Task: estimate the r2SCAN+rVV10 result for C₃₅H₄ in No. 2.
Answer: volume 8.3 Å³/atom

Q: What does r2SCAN+rVV10 give for NH4In4IBr4 in Cm?
A: The volume is 24.1 Å³/atom.

Task: estimate the r2SCAN result for Ga₃La₂O₁₀Pd₁₀PtTh₄ in No. 63.
Answer: volume 15.8 Å³/atom

Task: estimate the OFR2 result for hexagonal Ni₃Sn.
Answer: volume 12.4 Å³/atom
As measured, Ni3Sn (P63/mmc) has a volume of 12.89 Å³/atom (diffraction).

Q: What does r2SCAN give for Ge₄Nb₅Tc in No. 83?
A: The volume is 16.3 Å³/atom.

Task: estimate the r2SCAN result for Mg₃RhY in No. 11.
Answer: volume 21.8 Å³/atom

Q: What does r2SCAN give for Ca₄FKNa₄O₁₆V₄ in No. 82?
A: The volume is 13.5 Å³/atom.

Task: estimate the r2SCAN+rVV10 result for HgSe in No. 62.
Answer: volume 27.0 Å³/atom
In the lab, HgSe (F-43m) shows a volume of 28.07 Å³/atom (diffraction).

Q: What does r2SCAN+U give for Fe₂IrLiO₈Rh₂ in No. 96?
A: The volume is 10.7 Å³/atom.

Task: estimate the r2SCAN result for Ga4GeAs3 in I-42m.
Answer: volume 22.9 Å³/atom

Task: estimate the r2SCAN result for Ca₂MoO₁₂Re₂ in No. 15.
Answer: volume 14.3 Å³/atom

Task: estimate the r2SCAN result for PSiTcW in No. 25.
Answer: volume 14.3 Å³/atom

Q: What does r2SCAN give for Sn2SiS4 in Pnma?
A: The volume is 25.9 Å³/atom.

Q: What does r2SCAN+rVV10 give for LuNbO3 in Ima2 (no spin)?
A: The volume is 12.2 Å³/atom.

Task: estimate the HSE06+D3 result for S₁₉Se₄Sn₉W₄ in No. 143.
Answer: volume 21.8 Å³/atom

Task: estimate the r2SCAN result for Fe₄Mn₅Sb₂Se₅ in No. 139.
Answer: volume 19.0 Å³/atom